Computed values

Calculations on NdN in Fm-3m (on the r2SCAN structure) with HSE06 (remark: 4f levels left out) yield a computed least direct gap of 0.71 eV.

With rev-vdW-DF2, we obtain for V4O7 in P-1, no. 2 a spin moment of V of 1.24 μB.

Experimentally, FeCuO2 (R-3m) has a formation enthalpy of -512.9 kJ/mol, or -1.329 eV/atom (298 K). With PBE, we obtain for delafossite FeCuO2 in R-3m, no. 166 a formation energy of -0.9 eV/atom.

In experiments on OsAs2 (Pnnm), the volume is 16.66 Å³/atom (298 K, diffraction). With RPBE, we obtain for marcasite-type OsAs2 a volume of 18 Å³/atom.

Experimentally, NiS (P63/mmc) has a bulk modulus of 156 GPa (NiAs type, diamond-anvil powder XRD). With rev-vdW-DF2, we obtain for alpha-NiS in P63/mmc, no. 194 a bulk modulus of 143 GPa.

In the lab, Na3Sb (P63/mmc) shows a formation enthalpy of -200 kJ/mol (298 K, thermochemical tables). Calculations on hexagonal Na3Sb in P63/mmc, no. 194 with r²SCAN+D3 yield a formation energy of -0.6 eV/atom.

When CuSe3Br (Pmna) is measured, the volume is 24.80 Å³/atom (diffraction). Calculations on CuSe3Br in Pmna with r²SCANh yield a volume of 26 Å³/atom.

With PBE0, we obtain for T′-Nd2CuO4 in I4/mmm (on the r2SCAN+U structure) (remark: 4f levels left out) a computed least direct gap of 3.51 eV.

In experiments on SrClF (P4/nmm), a = 4.126, c = 6.958 Å. With r²SCAN+rVV10, we obtain for matlockite-type SrClF in P4/nmm, no. 129 a lattice constant a of 4.101 Å and a lattice constant c of 6.935 Å.

Measurements on Cr2ZnSe4 (Fd-3m) find a = 10.498 Å (cubic spinel, 300 K, X-ray diffraction). With LAK, we obtain for Cr2ZnSe4 in Fd-3m, no. 227 a lattice constant a of 10.699 Å.

Experimentally, Tl3PS4 (Pnma) has a band gap of 2.2 eV (from P K emission and absorption edges, error 0.3 eV, X-ray emission and absorption). Calculations on Tl3PS4 in Pnma, no. 62 with PBE0 yield a computed band gap of 3.7 eV.

Experimentally, ZnS (F-43m) has a volume of 19.78 Å³/atom (diffraction). Calculations on zinc-blende ZnS in F-43m, no. 216 with MACE-MPA-0 (a learned potential that was trained on PBE), at its own relaxed structure and not DFT's yield a volume of 20 Å³/atom.

Experimentally, Mg2Ca (P63/mmc) has a formation enthalpy of -0.136 eV/atom. Calculations on C14 Mg2Ca with r²SCAN+D4 yield a formation energy of -0.1 eV/atom.

In experiments on CdF2 (Fm-3m), the formation enthalpy is -700 kJ/mol (298 K, thermochemical tables). With BEEF-vdW, we obtain for fluorite CdF2 in Fm-3m, no. 225 a formation energy of -2.3 eV/atom.

When FeCO3 (R-3c) is measured, the shear modulus is 51 GPa (siderite, isotropic polycrystal average), the Poisson's ratio is 0.32 (siderite), the C11 is 229 GPa (by Brillouin spectroscopy), the C12 is 112 GPa (by Brillouin spectroscopy) and the C13 is 75 GPa (by Brillouin spectroscopy). When FeCO3 (siderite, R-3c) is measured, the Young's modulus is 125 GPa (film, 298 K, average, polycrystalline corrosion scale grown on carbon steel, Vickers micro-indentation). Calculations on siderite (FeCO3) in R-3c, no. 167 with r²SCANh yield an isotropic shear modulus of 47.4 GPa, an isotropic Young's modulus of 127 GPa, an isotropic Poisson's ratio of 0.335, an elastic constant C11 of 233 GPa, an elastic constant C12 of 123 GPa and an elastic constant C13 of 84.2 GPa.

Measurements on Rh2S3 (Pbcn) find a band gap of 0.8 eV (orthorhombic, thermal gap). Calculations on bowieite (Rh2S3) with r²SCAN0 yield a computed band gap of 1.9 eV.